Task: estimate the HSE06@PBE result for GaAl$_{3}$O$_{6}$ in R$\bar{3}$ (+1% (0001) biaxial strain).
Answer: calculated smallest direct gap 6.456 eV
When GaAl3O6 (alloy, R-3c) is measured, the band gap is 7.88 eV (film, XPS energy-loss onset).

Task: estimate the DFT-PBE result for a sheet of W$_{2}$Se$_{3}$S (in-plane ε$_{xx}$ = ε$_{yy}$ = +2%).
Answer: calculated smallest direct gap 1.371 eV